Simulation summary

Within r2SCAN, BeF₅RbSr in P3m1 is found to have an energy of formation of -3.62 eV/atom.

Hg₃I in I4₁/amd (without spin polarization) was studied in r2SCAN+rVV10, where its energy of formation equals -0.05 eV/atom.

Within r2SCAN, ThHf2W2Al18 in Fd-3m is found to have an energy of formation of -0.26 eV/atom.

Within optB86b-vdW, FH₃N in R3̄m is found to have an energy of formation of -0.85 eV/atom.

RbInClF in Cc was studied in r2SCAN, where its energy of formation equals -1.98 eV/atom.

C₇Lu₅Re₂ in Cmmm was studied in r2SCAN, where its energy of formation equals -0.55 eV/atom.

Rb3LuGe3O9 in P1 was studied in r2SCAN, where its energy of formation equals -2.26 eV/atom.

Ca₃LiN₄Nb in Pnna was studied in r2SCANh, where its energy of formation equals -1.20 eV/atom.

MgPt in P4/mmm was studied in r2SCAN, where its energy of formation equals -0.89 eV/atom. Measurements on MgPt (P213) find a formation enthalpy of -157 kJ/mol (give or take 0.022, at 298 K, by solution calorimetry).

Within r2SCAN, neodymium digermanate (Nd₂Ge₂O₇) in P2₁/c is found to have an energy of formation of -2.76 eV/atom.

Within r2SCAN, Po₂ScTl in R3̄m is found to have an energy of formation of -0.85 eV/atom.

zinc-blende cadmium(II) telluride was studied in r2SCAN, where its energy of formation equals -0.57 eV/atom. When CdTe (F-43m) is measured, the formation enthalpy is -93 kJ/mol (298 K, thermochemical tables).

Ti2RuRh in Fm-3m was studied in r2SCAN, where its energy of formation equals -0.80 eV/atom.

K2Ta2WO9 in P3m1 was studied in r2SCAN, where its energy of formation equals -2.74 eV/atom.

Within r2SCAN+rVV10, KCu3Te3 in Pm-3n is found to have an energy of formation of -0.32 eV/atom.

Be₈Cu₇Rh in Pm3̄m was studied in r2SCAN, where its energy of formation equals -0.18 eV/atom.

BC₂Ca₃ in P4₂/mnm was studied in PBEsol, where its energy of formation equals 0.07 eV/atom.

CsMoO₆Ta in Ima2 was studied in r2SCAN, where its energy of formation equals -2.61 eV/atom.

BNbS in P3̄m1 was studied in r2SCAN+rVV10, where its energy of formation equals -1.06 eV/atom.

half-Heusler BiCoZr was studied in r2SCAN+rVV10, where its energy of formation equals -0.44 eV/atom.

Within r2SCAN+rVV10, RbSb₂Te₄Tl in R3̄m is found to have an energy of formation of -0.42 eV/atom.

Within r2SCAN+rVV10, AcSeTe in Immm is found to have an energy of formation of -1.86 eV/atom.

GaLiO₄Zn₂ in Pc was studied in r2SCAN, where its energy of formation equals -1.93 eV/atom.

KNa2AgBr4 in I-4m2 was studied in r2SCAN+rVV10, where its energy of formation equals -1.46 eV/atom.

AsSSb₂Th₂ in Pmma was studied in r2SCAN+rVV10, where its energy of formation equals -1.41 eV/atom.

Within r2SCAN, BiCsPbS₃ in P3m1 is found to have an energy of formation of -0.82 eV/atom.

Within PBEsol, SiW in P2₁3 is found to have an energy of formation of -0.27 eV/atom.

BrClS₂Sc₂ in Pmm2 was studied in rev-vdW-DF2, where its energy of formation equals -2.04 eV/atom.

Within r2SCAN+rVV10, spinel disodium molybdate is found to have an energy of formation of -2.26 eV/atom. Experiment gives it a formation enthalpy of -364 kcal/mol (298 K).

Within r2SCAN, α-BiO₅PbV is found to have an energy of formation of -1.95 eV/atom.

AuBr₂ClRb in C2/m was studied in r2SCAN+rVV10, where its energy of formation equals -1.06 eV/atom.

Within r2SCAN, GeIr₃Mg₂ in P4/mmm is found to have an energy of formation of -0.35 eV/atom.